Calculated properties

Formula	Space group	System	Method	Remark	Result	experiment
Mg2 Si1 Te4	I-42m	neutral antisite Si on the Te sublattice, relative to the pure elements, supercell of 56 atoms	DFT (LDA)	doubtful: it includes the strain energy of another functional's geometry	E_form 2.37 eV	-
Ba1 Cu1 Ir1 Rh1	R3m	(11-20)-oriented surface, 4.3 Å thick	DFT-r2SCAN	-	E_surf 1.41 J/m^2	-
N3 Y2 Zr1	P-3m1	-	DFT-PBEsol	-	bulk modulus B 203 GPa	-
Mo1 O3 Sr1	Imma	-	DFT-r2SCAN	-	D(E) averaged from about 0.4 eV below to about 0.4 eV above EF 0.384 states/eV per atom	-
Ag1 O3 Sb1	C2/m	neutral missing O atom (site 2 of 2), relative to the pure elements, supercell of 30 atoms	SevenNet-l3i5 (machine-learned potential)	-	E_form 3.12 eV	-
Au3In4Bi3	P3m1	-	r2SCAN+SOC	doubtful	D(E) averaged from about 0.2 eV below to about 0.2 eV above EF 0.399 states/eV per atom	-
Ga2 Te5	I4/m	substitutional vanadium on the Ga site, 1/8 substitution	DFT-PBEsol	-	cell spin magnetic moment 2 μ_B; largest local spin magnetic moment μ_spin 1.910 μ_B	-
Ta2NbO6	P42/mnm	-	r2SCAN+D3(BJ)	-	formation energy -2.83 eV/atom	-
Ag1 Ni1 O2	C2/c	-	PET-OMat-S (machine-learned potential)	-	atomic volume 12.0 A^3/atom	Ag1 Ni1 O2 (R-3m): volume = 11.45 Å³/atom (diffraction)
C2 In2 Ta1 Ti3	P3m1	-	DFT-PBEsol	-	lowest zone-centre optic mode frequency (negative when imaginary) 66.79 cm-1	-
In2 Zn1	Fm-3m	-	r2SCAN+rVV10	doubtful	D(E) averaged from about 0.4 eV below to about 0.4 eV above EF 0.287 states/eV per atom	-
ordered Mg₀.₂₅Zn₀.₇₅O	Cc	-	DSH	-	calculated max. energy gap near EF 4.564 eV; calculated occupied-unoccupied gap 4.564 eV	Mg0.25Zn0.75O (alloy, wurtzite, P63mc): band gap = 3.8 eV (film, 300 K, optical absorption)
As1 U1	Pm-3m	(110)-oriented surface, 7.3 Å thick	MACE-MPA-0 (machine-learned potential)	-	E_surf 0.92 J/m^2	-
TiNbMoCo	Imm2	(010) surface, 8.5 Å film	DFT-r2SCAN	-	D(E) averaged from about 0.2 eV below to about 0.2 eV above EF 1.064 states/eV per atom	-
La5 Sn1 Te4	I4/m	substitutional Y on the La site (next to 1 Sn and 5 Te), 1/15 substitution	DFT-r2SCAN	-	substitution energy E_sub 0.53 eV	-
Cu4 Gd1 In1	F-43m	substitutional Hf on the Gd site, 1/4 substitution	DFT-r2SCAN	-	R(589 nm) 68.43 %; real refractive index (589 nm) 3.039; k at 589 nm 4.710; real refractive index (193 nm) 0.987; k at 193 nm 2.130	-